## orthorhombic KY(TeO3)2 [No. 62]
PBE results
a: 13.822 Å
unit-cell parameter b: 6.059 Å
unit-cell parameter c: 8.956 Å
measured: a = 13.563, b = 5.991, c = 8.56 Å (298 K, diffraction, on the paper's own axes)

## scheelite-type barium tungstate, based on the r2SCAN crystal structure
CAM-B3LYP results
calculated energy band gap: 9.54 eV

## foordite tin niobate
r2SCAN0 results
calculated min. direct gap: 3.56 eV

## matlockite-type bismuth oxyiodide
PBE+D3 results
remark: without LO-TO splitting
highest Γ-point phonon frequency: 428 cm^-1

## hexagonal yttrium manganite (YMnO3) [No. 185]
HSE06 results
calculated min. direct gap: 2.64 eV
measured: optical gap = 1.28 eV (hexagonal, single crystal, 298 K, absorption edge)

## K3Ta2AsS11 [Cc]
r2SCAN results
a: 14.435 Å
unit-cell parameter b: 12.677 Å
β: 99.78 deg

## calcium ferrite-type strontium indate, based on the r2SCAN crystal structure
G0W0@r2SCAN results
calculated energy band gap: 3.86 eV
measured: band gap = 3.67 eV (orthorhombic, powder, diffuse reflectance)

## B3 aluminum phosphide
MACE-MPA-0 (a learned potential that was trained on PBE), at its own relaxed structure and not DFT's results
E_f: -0.63 eV atom⁻¹
measured: formation enthalpy = -160 kJ/mol, or -0.85 eV/atom

## KBiSe2 [R-3m]
HSE06+D3 results
average volume per atom: 28.6 Å³ per atom
measured: volume = 30.22 Å³/atom (298 K, diffraction)

## chalcopyrite ZnSiP2 [I-42d]
PBEsol results
ε(0): 12.5
measured: static permittivity = 11.2

## cubic K4Si23 [No. 223]
rev-vdW-DF2 results
a: 10.305 Å
measured: a = 10.3 Å (diffraction)

## Ir3Ge7-type molybdenum antimonide
revTPSS results
magnetic moment per atom: 0.00 μ_B/atom

## Be2C [Fm-3m]
HSE06 results
a: 4.306 Å
measured: a = 4.34 Å (CaF2 type)

## tetragonal zirconium silicon sulfide (ZrSiS) [No. 129]
rVV10 results
single-crystal elastic constant C33: 178 GPa
single-crystal elastic constant C44: 82.8 GPa
single-crystal elastic constant C66: 117 GPa

## rock-salt CoO [Fm-3m]
r2SCAN0 results
remark: without LO-TO splitting
highest Γ-point phonon frequency: 368 cm^-1
measured: highest zone-centre phonon = 336 cm⁻¹ (at room temperature, by infrared reflectivity, on a single crystal)

## Ba2YInSe5 [Cmc21]
revTPSS results
E_f: -1.75 eV atom⁻¹